zinc-blende GaAs [F-43m], (110) surface, 14.2 Å film by HSE06@PBE => calculated lowest direct band-gap energy E$_{dir}$ 1.349 eV; vs experimental value: bulk GaAs (F-43m): band gap 1.4 eV (300 K)
wurtzite InAs(10$\bar{1}$0) [No. 186], film 14.9 angstroms in thickness by PBE0+D3(BJ) => calculated lowest direct band-gap energy E$_{dir}$ 1.685 eV; vs experimental value: InAs (wurtzite, P63mc): band gap 0.48 eV (nanostructure, 10 K, polarized photocurrent spectroscopy)